Computed values

| Compound | Space group | System | Theory | Remark | Result | measured |
|---|---|---|---|---|---|---|
| H₃PO₄-mediated Si–O bond hydrolysis in Si(OH)F₂–OSi(OH)₃ (SiO₂ cluster model) in water | - | extra explicit waters: 3, etchant: 1 M, mechanism: associative | PBE0-D3(BJ)/SMD//B3LYP-D4 | this method missed its lab check; the change with temperature is unreliable | log₁₀(k_TST/s⁻¹) per bond (80 °C, [etchant] = 1 M) 3.2; log₁₀(k_TST/s⁻¹) per bond (160 °C, [etchant] = 1 M) 2.7 | - |
| AlB2-type B₂Zr | - | - | rev-vdW-DF2 | - | average volume per atom 10.2 Å³/atom | volume = 10.18 Å³/atom (diffraction) |
| 6.25 cat% Sr-doped t-ZrO₂ (P42/nmc) with charge-compensating vacancies on 3.12% of the oxygen sites and dopants filling, one after another, neighboring cation layers normal to the polar-phase b axis | - | Zr₃₀Sr₂O₆₂ cell at its equilibrium lattice parameters | LDA | the same calculation in r2SCAN+rVV10 missed its lab check | energy relative to the polar orthorhombic Pca2_1 phase -38.0 meV per formula unit | - |
| β-Si₃N₄(0001) with 6.0 surface NH₂ and 6.0 surface NH species per square nanometre | - | reaction N-H* + N-Hf(NEtMe)3* → (N)2Hf(NEtMe)2* + HNEtMe (later ligand exchange; following N-H* + Hf(NEtMe)4 → N-Hf(NEtMe)3* + HNEtMe; the grafted Hf is bonded to one NH and one NH2 of the surface), 1.50 nm² slab cell | transition-state theory on HSE06-D3(BJ)//r²SCAN+rVV10 | r2SCAN+rVV10 missed its lab check on barriers | log10(k/s⁻¹) at 100 °C 6.0; log10(k/s⁻¹) at 200 °C 7.4; log10(k/s⁻¹) at 300 °C 8.4; log10(k/s⁻¹) at 400 °C 9.0 | - |
| bixbyite In₂O₃ | #206 | Si_{In}–Oᵢ complex, charge +2, spin 1/2, on the In site with 6 O at a mean 2.19 Å, about C1 symmetry, nucleus: In with 6 O at 2.11 to 2.21 Å, 4.47 Å from the atom with the most spin | DD-PBE0 on HSE06 geometries | - | indium-115 quadrupole coupling constant eQV_zz/h 134 MHz; integrated spin magnetization in the atom's Voronoi volume 0.001 electrons | - |
| Mo(110) with 3.6 Cl per nm² on its terrace | - | etch step *MoCl3 + *Cl → MoCl4(g) (the Mo is an adatom, and takes Cl from the terrace), 1.12 nm² cell | RPBE//r²SCAN+rVV10 | not checked against measurements; the open-shell product is less sure | reaction energy including product desorption 3.20 eV; energy to desorb the gaseous product from its lowest-energy adsorbed form found 3.46 eV | - |
| splitting of Al(CH₃)₂Cl* into Al(CH₃)Cl* and CH₃* on Al-terminated γ-TiAl(110) | - | - | optB88-vdW//rev-vdW-DF2 | this method puts whole depositions too far uphill | reaction energy for separately adsorbed reactants and products -0.01 eV | - |
| In-Zn-O in the amorphous phase (In:Zn at. ratio 1:2) | - | Zn atom (neighbours O at 1.93, 2.00 and 2.02 Å; H at 1.69 Å; nearest metal Zn at 3.06 Å; 1.69 Å from the defect) at an O vacancy holding one H (charge +1; as H on metal; the missing O was bonded to 3 In and 1 Zn; nearest metals Zn at 2.1 Å, In at 2.1 Å, In at 2.6 Å, In at 3.1 Å and In at 3.2 Å) | HSE06 on r²SCAN geometries | such values missed their lab check; a learned potential made the glass | C_Q(⁶⁷Zn) 19.4 MHz; η (EFG) 0.61 | - |
| gaseous Hf(MeCp)Me | - | name: methyl(methylcyclopentadienyl)hafnium | ωB97X-D3(BJ) | - | shortest distance from the central hafnium atom to a ligand carbon atom 2.227 Å; center-to-ligand d_max(Hf–C) 2.550 Å; C-Hf-MeCp angle 179 degrees | - |
| amorphous oxide with a metal composition of In:Ga:Zn = 1:1:2 | - | O atom (bonded to 2 In and 2 Zn; 2.65 Å from the defect) at an O vacancy holding two H (charge +2; as one H on metal and a hydroxyl; the missing O was bonded to 1 In and 3 Zn; nearest metals Zn at 2.0 Å, Zn at 2.0 Å, In at 2.1 Å, Zn at 2.4 Å and Zn at 3.6 Å) | HSE06 on r²SCAN geometries | such values missed their lab check; a learned potential made the glass | ¹⁷O quadrupole coupling constant (C_Q) 2.79 MHz | - |
| interstitial O in amorphous In-Ga-Zn-O with an In:Ga:Zn atomic ratio of 1:4:1 | - | at a site where it rests at charge 0 as a peroxide ion, with O bonded to Zn at 1.96 Å, Ga at 2.08 Å, and O bonded to Ga at 1.88 Å, Zn at 2.08 Å | DD-PBE0 | a learned potential made the glass; not checked against measurements, and a related check on crystals missed; a single hole may be bound too weakly; one site in one model | effective U parameter (correlation energy) -0.62 eV | - |
| elementary step CH₂CHC* → CHCHC* + H* on β-Mo₂N(001) (Mo/N termination) | - | - | harmonic transition-state theory on RPBE//rev-vdW-DF2 | - | 300 °C reverse rate constant per site at unit coverages, log10(k/s⁻¹) 6.1 | - |
| bond scission of adsorbed SiH₃OCH₃ that gives CH₃O* and SiH₃* on the Si-terminated (101̄2) surface of NbSi₂ | - | - | RPBE//rev-vdW-DF2 | not checked against measurements | reaction energy for separately adsorbed reactants and products -0.47 eV | - |
| H loss from C₂H₄* to give CH₂CH* and H* on the Si-terminated (210) facet of TiSi (axis convention b < c < a) | - | - | rev-vdW-DF2 | this method missed its lab check | E_TS − E_IS, with the adsorbed reactant as initial state 0.81 eV; E_TS relative to the gas-phase reactant 0.03 eV | - |
| intermediate in the aqueous cleavage of the Si-O bond of Si(CH3)(OH)2-OSi(OH)3 (a cluster model of a low-k organosilicate) by H3PO4 | - | 3 further explicit waters, etchant at 1 mol/L, associative path; at this point: adduct | ωB97M-V/SMD//B3LYP-D4 | - | Wiberg bond index of the Si–O bond to the leaving group 0.64; intrinsic atomic orbital partial charge on the central silicon atom 1.78 e; partial charge on the leaving oxygen from intrinsic atomic orbital analysis -1.01 e | - |
| hydrogen-terminated germanium (111) with one Ge-H bond per top-layer atom | - | etch step (*Ge)3GeH + NH3(g) → (*Ge)2GeH(NH2) + *GeH (NH3 breaking the Ge-Ge back bond), periodic slab with a lateral area of 1.25 nm² | transition-state theory on r²SCAN+rVV10 | this method missed its lab check on barriers | log10 reaction rate (s⁻¹ per free site, from gas, 1 Torr, 25 °C) -28.6; log10 reaction rate (s⁻¹ per free site, from gas, 1 Torr, 250 °C) -15.2; log10 reaction rate (s⁻¹ per free site, from gas, 1 Torr, 600 °C) -7.9; log10 of the rate constant in s⁻¹ for reaction from the adsorbed state at 25 °C -22.2 | - |
| HfCp(NMe2)3 adsorbed on dried amorphous SiO2, with strained, exposed Si and 1.4 free OH per nm² | - | molecular adsorbate, areal density 0.69 nm⁻² | ωB97M-V//r²SCAN+rVV10 | the same calculation in r2SCAN+rVV10 missed its lab check; partly dissociated, with a bond stretched by over 18%; one small patch, and a learned potential made the glass; the surface is metastable, as it has a lower form | ΔE_ads (negative means binding) -3.77 eV | - |
| O vacancy with added NH near the interface of amorphous Al₂O₃ on amorphous InGaZnO₄ | - | in the amorphous Al₂O₃, 0.6 Å away from interface 1 | HSE06 | one site in one model; the passivant doesn't stay bonded at the defect; not checked against measurements | binding energy (positive if bound) relative to a free NH radical, charge 0 before and after 7.02 eV | - |
| alpha-Al₂O₃ | - | Zn_{Al} defect, charge +1, spin 1, about C3 symmetry, nucleus: Al with 6 O at 1.84 to 1.99 Å, 1.99 Å from the atom with the most spin | PBEsol on HSE06 geometries | - | e²qQ/h of ²⁷Al 3.77 MHz; integrated spin magnetization in the atom's Voronoi volume -0.004 electrons | - |
| gas-phase dissociation Al(iBu)Cl2⁺ → AlCl2⁺ + iBu | - | - | ωB97M-V//ωB97X-D3(BJ) | not checked against measurements | ΔE_diss(0 K) 1.98 eV | - |
| the aqueous reaction CH3C(O)OOH + SiH(SiH3)(OSiH3)2 → CH3COOH + Si(OH)(SiH3)(OSiH3)2 | - | undissociated molecules at 1 mol/L in pure water, no explicit solvent | DLPNO-CCSD(T)/CBS//B3LYP-D4 plus ωB97M-V/SMD solvation | checked against only a few measurements | Gibbs free energy of reaction at 25 °C -461.1 kJ mol⁻¹ | - |
| ε-Cu₃Sn | #59 | r²SCAN meta-GGA geometry, axes labelled b, c, a from longest to shortest | PBEsol + Boltzmann transport with a constant relaxation time | the same calculation in r2SCAN missed its lab check on Hall coefficients for a constant mean free path | initial slope dρ_H/dB of the ordinary Hall resistivity for B ∥ a at 295 K (negative if electron-like) 0.292 ×10⁻¹⁰ m³/C; weak-field ordinary Hall coefficient at 295 K with the magnetic field along the b axis 0.479 ×10⁻¹⁰ m³/C; ordinary weak-field Hall coefficient at 295 K with the field along the c axis (negative for electron-like carriers) 1.12 ×10⁻¹⁰ m³/C; direction-averaged initial slope dρ_H/dB of the ordinary Hall resistivity at 295 K (negative if electron-like) 0.630 ×10⁻¹⁰ m³/C | - |
| gas-phase abstraction Ni(EtCp)2 + OH → Ni(cyclo[C(CHCH3)CHCHCHCH])(EtCp) + H2O | - | - | ωB97M-V//ωB97X-D3(BJ) | this method missed its lab check on activation energies | enthalpy of the doublet transition state relative to the separated reactants at 298 K -10.0 kJ mol⁻¹ | - |
| amorphous In-Ga oxide (In:Ga = 1:5) | - | Ga atom (bonded to 4 O; 4.00 Å from the defect) at interstitial H (charge -1; as H on metal; nearest metals Ga at 1.7 Å, In at 2.3 Å, Ga at 2.5 Å, In at 2.8 Å and In at 3.1 Å) | HSE06 on r²SCAN geometries | such values missed their lab check; a learned potential made the glass; usually not the lowest form at this charge | gallium-71 quadrupolar coupling C_Q 10.2 MHz | - |
| Ru self-interstitial migration along the CsCl-type RuAl Σ3[11̄0](111) STGB | - | - | PBEsol | not checked against measurements | segregation energy relative to the same defect in bulk RuAl (negative = favourable) -4.44 eV | - |
| underdense amorphous InGaZnO₄ of density 5.53 g/cm³ | - | O atom (bonded to 2 In and 1 Ga; 2.50 Å from the defect) at interstitial H (charge +1; as a hydroxyl; nearest metals In at 2.6 Å, Zn at 2.7 Å, In at 2.8 Å, Ga at 3.0 Å and In at 3.1 Å) | r2SCAN | such values missed their lab check; a learned potential made the glass | ¹⁷O quadrupole coupling constant (C_Q) 5.30 MHz; η (EFG) 0.60 | - |
| elementary step CHCCHC_ad → 2 CHC_ad on Ru(0001) with an O precoverage of 3.9 × 10¹⁴ atoms/cm² | - | simulation cell of 1.02 nm² in the surface plane | r²SCAN+rVV10//rev-vdW-DF2 | not checked against measurements | reaction energy for separately adsorbed reactants and products 0.45 eV | - |
| hydroxylated ZrO₂(1̄11) in the monoclinic phase, with 4.5 bridging OH/nm² | - | reaction [C4H11O3P]* + Ru(tmm)(CO)3 → [C4H11O3P]Ru(tmm)(CO)2* + CO (Ru(tmm)(CO)3 = tricarbonyl(trimethylenemethane)ruthenium) at a full inhibitor layer of butylphosphonic acid (bound by BuPO3H2 + OH* → PC4H10O3* + H2O; 4.5 per nm²), less one molecule per cell,, 1.33 nm² surface unit cell, gas-phase pressure of 10 Pa | transition-state theory on HSE06-D3(BJ)//r²SCAN+rVV10 | not checked against measurements; from a constrained structure, not a true saddle; the reference layer relaxed to a lower form; with estimated vibrations | log10(r_net / s⁻¹) per site at 150 °C, competing reactions neglected -23.8; log10(r_net / s⁻¹) per site at 250 °C, competing reactions neglected -19.3; log10(r_net / s⁻¹) per site at 350 °C, competing reactions neglected -16.3 | - |
| cubic O₃Y₂ | #206 | F_{O} defect, charge 0, spin 1/2, about C1 symmetry, nucleus: Y with 6 O at 2.24 to 2.37 Å, 3.67 Å from the atom with the most spin | DD-PBE0 on HSE06 geometries | this charge is never the stable one | integrated spin magnetization in the atom's Voronoi volume 0.132 electrons | - |
| bare AlN (101̄0) substrate | - | Cl atom (bonded to Si, and to Al of the surface) of intact adsorbed SiMe3Cl, surface concentration Γ = 1.08 nm⁻² | r²SCAN on r²SCAN+rVV10 geometries | at best metastable, as a reacted form is lower | initial-state Bader charge of Cl (no core hole) -0.82 e; Bader charge on Cl in the core-hole state, including the charge of the hole -0.08 e; Bader electrons gained by the adsorbate upon core-hole creation (overestimates the charge transfer) 0.13 | - |
| In-Ga-O in the amorphous phase (In:Ga at. ratio 1:1) | - | In atom (bonded to 6 O; 3.98 Å from the defect) at an O vacancy holding two H (charge 0; as two H on metals; the missing O was bonded to 1 In and 2 Ga; nearest metals Ga at 1.9 Å, Ga at 2.0 Å, In at 2.2 Å, In at 3.5 Å and Ga at 3.7 Å) | r2SCAN | not checked against measurements; a learned potential made the glass; with the core hole its sign may differ | initial-state indium 1s core-electron binding energy minus its mean value in the film without defects -0.29 eV; initial-state chemical shift of the In 1s XPS binding energy from the same atom's defect-free value 0.02 eV | - |
| H elimination from adsorbed cyclo[C(CH₂CH₃)(SiH₃)CHCHCHCH] to adsorbed cyclo[C(CH₂CH₃)(SiH₂)CHCHCHCH] plus adsorbed H on the Si-terminated CoSi₂(111) surface | - | - | RPBE//rev-vdW-DF2 | - | E_TS relative to the gas-phase reactant 1.44 eV | - |